DFT results

r2SCAN meta-GGA run on HfMoCSi in R3m finished: mean atomic volume = 14.2 Å³ per atom
DFT (PBEsol) run on CoNiCuAl3 in Pm, -0.75% biaxial strain in the (010) plane finished: mean atomic volume = 11.9 Å³ per atom
MACE-MPA-0 (machine-learned potential) run on monoclinic AlIn5P4As2 in Cm finished: mean atomic volume = 26.4 Å³ per atom
EAM (force field) run on hexagonal NiMg2 in P6222 (remark: doubtful: it relaxed to a cell whose proportions differ from the given one's by over 8%) finished: mean atomic volume = 19.2 Å³ per atom; vs experimental value: volume 17.25 Å³/atom (diffraction)
DFT (PBEsol) run on Ta2NbTiN4 in P3m1, -0.5% biaxial strain in the (0001) plane finished: mean atomic volume = 10.1 Å³ per atom
MACE-MPA-0 (machine-learned potential) run on MgCd2O3 in Cmc21 finished: mean atomic volume = 15.2 Å³ per atom
rigid-ion Morse (force field) run on Fe2O3 in R-3c, -2% uniaxial strain along [0001] finished: mean atomic volume = 9.4 Å³ per atom; vs experimental value: unstrained Fe2O3 (R-3c): volume 10.06 Å³/atom (diffraction)
rev-vdW-DF2 run on tetragonal Sn3CuO4 in P4mm finished: mean atomic volume = 16.8 Å³ per atom
DFT (PBE) run on HfNbO4 in P-4m2, -1.2% uniaxial strain along [110] finished: mean atomic volume = 10.9 Å³ per atom
r²SCAN+rVV10 run on rhombohedral GaInLu3N5 in R3m finished: mean atomic volume = 12.3 Å³ per atom
DFT (PBEsol) run on hexagonal CaSrO2 in P-6m2 finished: mean atomic volume = 15.1 Å³ per atom
PET-MAD-S 1.6 (machine-learned potential) run on CuGe3Te4 in Cmmm, at 2 GPa finished: mean atomic volume = 24.0 Å³ per atom
CHGNet 0.3.0 (machine-learned potential) run on cubic perovskite HfSrO3 finished: mean atomic volume = 14.2 Å³ per atom
DFT (PBE) run on monoclinic AlGaMn4B4 in C2/m, (010)-plane biaxial strain: +1.5% finished: mean atomic volume = 9.4 Å³ per atom
RPBE run on cubic InAu4Sb in F-43m, under an applied pressure of 2 GPa finished: mean atomic volume = 21.4 Å³ per atom
SevenNet-0+D3(BJ) (machine-learned potential) run on tetragonal MgKCsSe2 in P-4m2 finished: mean atomic volume = 34.6 Å³ per atom